Calculations on Ge2Pt3SiTi3 (space group Imm2) (ε_biax = -0.8% in the (001) plane) with HSE06 hybrid DFT yield a calculated lowest direct band-gap energy E_dir of 1.810 eV.
With r2SCAN meta-GGA, we obtain for Ta3Mo5 (space group Imm2) a N(E) within ~0.2 eV of E_F of 0.475 states/eV per atom.
With DFT-LDA, we obtain for Mg3Sn2ZnO6 (space group P4mm) (at 6 GPa) a reciprocal of the direction-averaged inverse hole effective mass of 1.638 m_0.
With DD-RSH-CAM, we obtain for Ba2AgCuTe2F2 (space group P-4m2) a calculated band-gap energy of 2.89 eV.
With MEAM (force field), we obtain for Co5Cu (space group Cmmm) (ε_biax = +2.25% in the (100) plane) a volume of 11.5 A^3/atom.
Calculations on Cr3C2 (space group Pnma) with HSE06 hybrid DFT yield a calculated band-gap energy of 0.00 eV. Experiment gives it a band gap of 0 eV (metallic, no gap).
Calculations on hexagonal close-packed Kr with MS-PBEl yield a calculated band-gap energy of 8.40 eV. Experimentally, Kr (Fm-3m) has a band gap of 11.6 eV (exciton series limit in absorption and reflection).
Calculations on NbCr3Al2C2 (space group P3m1) (-2% biaxial strain in the (0001) plane) with PET-MAD-S 1.6 (machine-learned potential) yield a total energy per atom referenced to zero strain of 9.054 meV per atom and an average in-plane stress (tensile positive) of -6.516 GPa.
Calculations on C3H6N2S (space group P2_1/c) with HSE06+D3(BJ) (remark: doubtful: the cells may differ in a second way, such as a distortion that only some of them made, so their differences needn't come from the stated change) yield a calculated lowest direct band-gap energy E_dir of 4.949 eV.
Calculations on Au2Ta3 (space group I4/mmm) with MACE-MPA-0 (machine-learned potential) yield a Hill shear modulus of 62.36 GPa, a VRH-averaged elastic modulus E of 169.3 GPa, a c11 of 248.9 GPa, a c12 of 192.8 GPa, a c13 of 159.8 GPa and a c33 of 261.8 GPa.
With DFT-LDA, we obtain for AlCuNiSc (space group P-3m1) a calculated band-gap energy of 0.00 eV.
Calculations on Al2FeIr2MnTi2 (space group P-4m2) (in the Hf2MnFeIr2Al2 lattice) with SCAN+rVV10 yield a calculated band-gap energy of 0.00 eV.
Calculations on FeNi4In5 (space group P4/mmm) with r2SCAN meta-GGA yield a net spin moment of 0.24 Bohr magnetons per atom.
With GGA-PBEsol, we obtain for MnNi5Pt2 (space group Cmmm) (in the MnFe2Ni5 lattice) an average nearest-neighbour interatomic distance of 2.477 Å and an average of the 12 shortest interatomic distances from the Pt site of 2.481 Å.
Calculations on Gd2Mn2O7 (space group C2/m) with GGA-PBEsol yield a crystal density of 5.618 g/cm³, an average nearest-neighbour interatomic distance of 1.856 Å, a unit cell dimension a of 7.148 Å, a length of lattice vector b of 9.030 Å, a length of lattice vector c of 5.013 Å and an angle between the a and c axes of the conventional cell of 101.5 degrees.
Calculations on B2OTi3 (space group Immm) with HSE06 hybrid DFT yield a N(E) within ~0.4 eV of E_F of 0.163 states/eV per atom.